| Compound | Space group | Functional | Remark | Result | experiment |
|---|---|---|---|---|---|
| Ba4SrO4 (barium strontium oxide) | I4/m, No. 87 | r2SCAN meta-GGA | the magnetic order is undecided | largest atomic magnetic moment 0.01 μ_B; Js 0.03 T; modulus of the electron spin polarization P(EF) 25 % | - |
| Cu5TaO6 (copper tantalum oxide) | P-1, No. 2 | r2SCAN+U | - | largest atomic magnetic moment 0.68 μ_B; Js 0.00 T; energy of the lowest non-ferromagnetic order relative to the ferromagnetic state -4 meV per magnetic atom | - |
| Ti4CO3 | Pm-3m, No. 221 | r2SCAN meta-GGA | the magnetic order is undecided | largest atomic magnetic moment 0.72 μ_B; Js 0.00 T; modulus of the electron spin polarization P(EF) 0.00 %; energy of the lowest non-ferromagnetic order relative to the ferromagnetic state -4 meV per magnetic atom | - |
| Ca3VO4 (calcium vanadium oxide) | I4/mmm, No. 139 | r2SCAN+U | - | largest atomic magnetic moment 2.27 μ_B; Js 0.00 T; energy of the lowest non-ferromagnetic order relative to the ferromagnetic state -44 meV per magnetic atom | - |
| TlGdTi2O6 (thallium gadolinium titanium oxide) | Cmc21, No. 36 | r2SCAN meta-GGA | - | largest atomic magnetic moment 6.87 μ_B; Js 0.00 T; energy of the lowest non-ferromagnetic order relative to the ferromagnetic state -1 meV per magnetic atom | - |
| D03-ordered CoFe3 | - | r2SCAN meta-GGA | - | largest atomic magnetic moment 2.87 μ_B; Js 2.48 T; modulus of the electron spin polarization P(EF) 21 %; energy of the lowest non-ferromagnetic order relative to the ferromagnetic state 290 meV per magnetic atom | CoFe3 (phase not stated): saturation magnetisation = 2.504 T (298 K) |
| Sr4HgSi | Pmn21 | r2SCAN meta-GGA | - | largest atomic magnetic moment 0.20 μ_B; Js 0.00 T; modulus of the electron spin polarization P(EF) 0.00 %; energy of the lowest non-ferromagnetic order relative to the ferromagnetic state -40 meV per magnetic atom | - |
| Ba2CdNbO6 (barium cadmium niobium oxide) | Fm-3m, No. 225 | r2SCAN meta-GGA | the magnetic order is undecided | largest atomic magnetic moment 0.15 μ_B; Js 0.08 T; modulus of the electron spin polarization P(EF) 73 %; energy of the lowest non-ferromagnetic order relative to the ferromagnetic state 1 meV per magnetic atom | - |
| CrMoN4 (chromium molybdenum nitride) | P-6m2, No. 187 | r2SCAN meta-GGA | - | largest atomic magnetic moment 0.66 μ_B; Js 0.00 T; energy of the lowest non-ferromagnetic order relative to the ferromagnetic state -4 meV per magnetic atom | - |
| Li6CuH8 (lithium copper hydride) | Fm-3m, No. 225 | r2SCAN meta-GGA | - | largest atomic magnetic moment 0.30 μ_B; Js 0.00 T; modulus of the electron spin polarization P(EF) 0.00 %; energy of the lowest non-ferromagnetic order relative to the ferromagnetic state -24.8 meV per magnetic atom | - |
| Mo3Cr3Ni4Mg2O24 | Amm2, No. 38 | r2SCAN meta-GGA | - | largest atomic magnetic moment 1.60 μ_B; Js 0.00 T; energy of the lowest non-ferromagnetic order relative to the ferromagnetic state -14 meV per magnetic atom | - |
| Ra2CuO3 (radium copper oxide) | Immm, No. 71 | r2SCAN+U | - | largest atomic magnetic moment 0.48 μ_B; Js 0.00 T; energy of the lowest non-ferromagnetic order relative to the ferromagnetic state -118 meV per magnetic atom | - |
| PbBiMnO4 (lead bismuth manganese oxide) | P21/c, No. 14 | r2SCAN+U | - | largest atomic magnetic moment 3.36 μ_B; Js 0.00 T; energy of the lowest non-ferromagnetic order relative to the ferromagnetic state -32.5 meV per magnetic atom | - |
| Cr4Ga intermetallic | R-3m, No. 166 | r2SCAN meta-GGA | - | largest atomic magnetic moment 2.50 μ_B; Js 0.00 T; energy of the lowest non-ferromagnetic order relative to the ferromagnetic state -289 meV per magnetic atom | - |
| Ti3Re2FeO (titanium rhenium iron oxide) | Fd-3m, No. 227 | r2SCAN meta-GGA | the magnetic order is undecided | largest atomic magnetic moment 2.53 μ_B; Js 0.00 T; modulus of the electron spin polarization P(EF) 0.00 %; energy of the lowest non-ferromagnetic order relative to the ferromagnetic state -43 meV per magnetic atom | - |
| MgFeAlO4 | Imma | r2SCAN+U | - | largest atomic magnetic moment 3.81 μ_B; Js 0.00 T; energy of the lowest non-ferromagnetic order relative to the ferromagnetic state -19 meV per magnetic atom | MgFeAlO4 (spinel, Fd-3m): saturation moment per atom = 0.043 μB |
| copper(I) chromite | R-3m, No. 166 | r2SCAN+U | - | largest atomic magnetic moment 2.44 μ_B; Js 0.00 T; energy of the lowest non-ferromagnetic order relative to the ferromagnetic state -7 meV per magnetic atom | ordered moment = 2.8 μB (single crystal, for Cr, 5 K, neutron diffraction) |
| VP2O7 | P21/c | r2SCAN meta-GGA | the magnetic order is undecided | largest atomic magnetic moment 0.79 μ_B; Js 0.08 T; energy of the lowest non-ferromagnetic order relative to the ferromagnetic state -5 meV per magnetic atom | - |
| Ca2Co11O22 (calcium cobalt oxide) | P1, No. 1 | r2SCAN+U | the magnetic order is undecided | largest atomic magnetic moment 1.04 μ_B; Js 0.03 T; energy of the lowest non-ferromagnetic order relative to the ferromagnetic state -18 meV per magnetic atom | - |
| Mg15CoO16 (magnesium cobalt oxide) | R-3m, No. 166 | r2SCAN+U | the magnetic order is undecided | largest atomic magnetic moment 2.62 μ_B; Js 0.12 T; energy of the lowest non-ferromagnetic order relative to the ferromagnetic state 0.0 meV per magnetic atom | - |
| trititanium pentaoxide | Cc, No. 9 | r2SCAN+U | - | largest atomic magnetic moment 0.66 μ_B; Js 0.00 T; energy of the lowest non-ferromagnetic order relative to the ferromagnetic state -2 meV per magnetic atom | - |
| HoSc2Mn9 | R-3m | r2SCAN meta-GGA | 4f moments left out | largest atomic magnetic moment 3.61 μ_B; Js 0.00 T; modulus of the electron spin polarization P(EF) 0.00 % | - |
| Sc2S | P-3m1 | r2SCAN meta-GGA | - | largest atomic magnetic moment 0.28 μ_B; Js 0.00 T; modulus of the electron spin polarization P(EF) 0.00 %; energy of the lowest non-ferromagnetic order relative to the ferromagnetic state -15 meV per magnetic atom | - |
| Sc3V5N | P4/mmm | r2SCAN meta-GGA | the magnetic order is undecided | largest atomic magnetic moment 1.97 μ_B; Js 0.00 T; modulus of the electron spin polarization P(EF) 0.00 % | - |